1. MnFeNi6 in P4/mmm, neutral Vac(Ni) (next to 4 Fe and 8 Ni), periodic cell with 32 atoms: optPBE-vdW density of states N(E) averaged over approximately EF ± 0.4 eV 0.905 states/eV per atom, spin polarization near EF -15.09 %, total spin magnetic moment of the cell 37.65 μB, maximum local spin moment 3.228 μB
2. CaPd2Au4 in I4/mmm, Zn substituting for Pd, 1 in 8: DFT-HSE06 substitution energy -0.58 eV
3. La2Pd4Zn3In in P-4m2: r2SCAN+SOC density of states N(E) averaged over approximately EF ± 0.4 eV 0.581 states/eV per atom
4. Ga2TeSe in P-1, neutral Se-on-Ga antisite (site 4 of 4), 32-atom cell: r2SCANh calculated widest gap in the density of states around EF 0.893 eV, calculated ε(lowest unoccupied) − ε(highest occupied) 0.893 eV, total spin magnetic moment of the cell 1 μB, maximum local spin moment 0.390 μB [experiment: GaTe0.5Se0.5 (alloy, monoclinic, C2/m): band gap 1.8 eV (nanostructure, photoluminescence)]
5. Pt2Ga2Al(11-20) surface in P-3m1, film thickness 12.7 Å: DFT-PBEsol work function 4.83 eV
6. HfZrIr4 in F-43m: DFT-PBEsol atomic volume 16.4 Å3/atom
7. CuRhF6 in R-3: DFT-r2SCAN length of lattice vector a 4.846 angstrom, lattice parameter c 13.50 angstrom
8. Au3Ag4In2(001) surface in C2/m, film thickness 8.2 Å: DFT-HSE06 calculated bandgap 0.00 eV
9. Cd2ZnS2Te in Imm2, (100) surface, 4.1 Å film: DFT-r2SCAN surface energy γ 0.29 J m-2
10. Sc3GaCN in P-3m1, Cd(Ga), 1/6 substitution: r2SCAN+D3(BJ) substitution energy 0.56 eV
11. β-MoB2, vanadium-for-Mo substitution, 1/8 substitution: DFT-PBEsol substitution energy -0.58 eV
12. MgSnFeF6 in C2: DFT-PBEsol θD from elastic constants 320.2 K
13. Al6NP4As in Pm, neutral Al vacancy (site 4 of 6), 48-atom cell: DFT-PBEsol calculated ε(lowest unoccupied) − ε(highest occupied) 0.000 eV
14. YRu2Ga2C in P4/mmm, neutral Y(Ru), periodic cell with 24 atoms: v2-sregTM density of states N(E) averaged over approximately EF ± 0.4 eV 0.470 states/eV per atom
15. rock-salt SrS in Fm-3m: DFT-r2SCAN atomic volume 27.6 Å3/atom [experiment: volume 27.14 Å³/atom (diffraction)]
16. MgTi3O6, (11-20) film, about 8 Å thick (on the ordered crystal's own axes): HISS calculated bandgap 0.97 eV